Experiment gives InGaO3 (P63/mmc) a volume of 11.42 Å³/atom (diffraction). InGaO3 [Cm] was studied in PET-OMAD-S (machine-learned potential), where its volume equals 12.0 Å³/atom.
Within PBE, NaAgCl2 [P3m1] is found to have a density of 2.909 g/cm³, a mean distance to the nearest neighbour of 2.640 Å, a lattice constant a of 4.415 Å, a lattice constant c of 6.821 Å and a mean distance from the Ag site to its 4 nearest neighbours of 2.640 Å.
In the lab, Si0.5Ge0.5 (alloy, amorphous) shows an optical gap of 1.43 eV (film, hydrogenated a-Si,Ge:H, about 50 at.% Ge, magnetron sputtered, Tauc plot). SiGe [Ama2] was studied in r2SCAN, where its calculated band gap equals 0.66 eV.
AlIn3As4 [R3m] was studied in PBEsol, where its density equals 5.191 g/cm³, its mean distance to the nearest neighbour equals 2.564 Å, its lattice constant a equals 4.234 Å, its lattice constant c equals 41.49 Å and its mean distance from the As site to its first shell of neighbours equals 2.590 Å.